{"compound": "Ge7Si3", "space_group": "R3m, no. 160", "method": "Tersoff (force field)", "volume [Å³ per atom]": 21.8}
{"compound": "W2Co3Si", "space_group": "P63/mmc", "method": "GGA-PBE", "volume [Å³ per atom]": 12.1}
{"compound": "WMoS2Se2", "space_group": "P-6m2", "system": "-1.5% biaxial strain in the (0001) plane", "method": "PBE+D3(BJ)", "volume [Å³ per atom]": 18.1}
{"compound": "lanarkite (Pb2SO5)", "system": "(001) plane strained biaxially by +2%", "method": "PET-OMAD-S (machine-learned potential)", "volume [Å³ per atom]": 15.9, "experimental value": "unstrained Pb2SO5 (C2/m): volume = 15.39 Å³/atom (diffraction)"}
{"compound": "α-Sn", "space_group": "Fd-3m, no. 227", "method": "GGA-PBEsol", "volume [Å³ per atom]": 34.8, "experimental value": "volume = 34.19 Å³/atom (diffraction)"}
{"compound": "Zn4SSeTe2", "space_group": "P-42m, no. 111", "method": "PBEsol+D3", "volume [Å³ per atom]": 23.4}
{"compound": "VHfTa2Si2", "space_group": "Amm2, no. 38", "system": "at 6 GPa", "method": "r2SCAN meta-GGA", "volume [Å³ per atom]": 15.6}
{"compound": "ZnSiO3", "space_group": "Imm2, no. 44", "system": "-3% uniaxial deformation along [010]", "method": "PET-OMAD-S (machine-learned potential)", "volume [Å³ per atom]": 8.6, "experimental value": "unstrained ZnSiO3 (C2/c): volume = 11.05 Å³/atom (diffraction)"}
{"compound": "Ge2Si5", "space_group": "Cm, no. 8", "system": "at 3 GPa", "method": "Tersoff (force field)", "volume [Å³ per atom]": 20.1}
{"compound": "HfTaV4N6", "space_group": "P3m1, no. 156", "system": "(10-10) plane strained biaxially by -0.8%", "method": "SevenNet-0 (machine-learned potential)", "volume [Å³ per atom]": 9.6}
{"compound": "CoPdB", "space_group": "Ima2, no. 46", "method": "BLYP", "volume [Å³ per atom]": 11.2}
{"compound": "VHf2NbC4", "space_group": "Pmmm, no. 47", "method": "r2SCAN meta-GGA", "volume [Å³ per atom]": 11.3}
{"compound": "YZn2", "space_group": "Fd-3m, no. 227", "method": "r2SCAN meta-GGA", "volume [Å³ per atom]": 18.8}
{"compound": "Cu2O", "space_group": "Pn-3m, no. 224", "method": "GGA-PBE", "volume [Å³ per atom]": 13.6, "experimental value": "volume = 12.96 Å³/atom (diffraction)"}
{"compound": "Cd2SSe", "space_group": "P4/mmm, no. 123", "system": "-1.6% uniaxial deformation along [001]", "method": "PBEsol+SOC", "volume [Å³ per atom]": 20.8}
{"compound": "Fe3Co2Ni", "space_group": "Cmmm, no. 65", "method": "GGA-PBE", "volume [Å³ per atom]": 11.5}
{"compound": "Ga3AsSb2", "space_group": "I-4m2, no. 119", "method": "DFT-LDA", "volume [Å³ per atom]": 25.8}
{"compound": "Ga2Al3P3As2", "space_group": "Cm, no. 8", "system": "(100) plane strained biaxially by -1.5%", "method": "GGA-PBE", "volume [Å³ per atom]": 21.5}
{"compound": "MoAl2", "space_group": "I4/mmm, no. 139", "method": "GGA-PBE", "volume [Å³ per atom]": 15.5}
{"compound": "B2 PdMn", "space_group": "Pm-3m", "method": "r2SCAN meta-GGA", "remark": "not the ground state", "volume [Å³ per atom]": 15.0, "experimental value": "volume = 15.63 Å³/atom (diffraction)"}
{"compound": "TiMn2", "space_group": "P63/mmc", "method": "r2SCAN meta-GGA", "volume [Å³ per atom]": 12.4, "experimental value": "volume = 13.38 Å³/atom (diffraction)"}
{"compound": "Sc3InAlN5", "space_group": "R3m, no. 160", "method": "GGA-PBE", "volume [Å³ per atom]": 11.2}
{"compound": "In6GaAs7", "space_group": "R3m, no. 160", "system": "(0001) plane strained biaxially by +1%", "method": "GGA-PBE", "volume [Å³ per atom]": 29.2}
{"compound": "Hg2Mg3S4Se", "space_group": "R3m, no. 160", "system": "(0001) plane strained biaxially by -1%", "method": "GGA-PBEsol", "volume [Å³ per atom]": 24.1}
{"compound": "AuGaSeTe", "space_group": "I2_12_12_1, no. 24", "method": "r2SCAN meta-GGA", "volume [Å³ per atom]": 27.4}
{"compound": "BaSrZr2O6", "space_group": "P4/mmm, no. 123", "system": "-0.8% uniaxial deformation along [100]", "method": "rigid-ion Morse (force field)", "volume [Å³ per atom]": 14.5}
{"compound": "HfTiO4", "space_group": "P4/nbm", "system": "started as Pban", "method": "PW91", "volume [Å³ per atom]": 10.6}
{"compound": "ZnSc2O4", "space_group": "Fd-3m, no. 227", "method": "SevenNet-0 (machine-learned potential)", "volume [Å³ per atom]": 12.3}
{"compound": "InGaNSb", "space_group": "Pmc2_1, no. 26", "method": "DFT-LDA", "volume [Å³ per atom]": 20.7}
{"compound": "TiTa", "space_group": "Cmmm", "method": "r2SCAN meta-GGA", "volume [Å³ per atom]": 17.5}
{"compound": "NbPO5", "space_group": "P4/nmm, no. 129", "system": "initial space group P4/n", "method": "GGA-PBEsol", "volume [Å³ per atom]": 12.1, "experimental value": "NbPO5 (P4/n): volume = 11.97 Å³/atom (diffraction)"}
{"compound": "IrO2", "space_group": "P42/mnm", "system": "+0.75% biaxial strain in the (001) plane", "method": "vdW-DF-C09", "volume [Å³ per atom]": 10.7, "experimental value": "unstrained IrO2 (P42/mnm): volume = 10.68 Å³/atom (diffraction)"}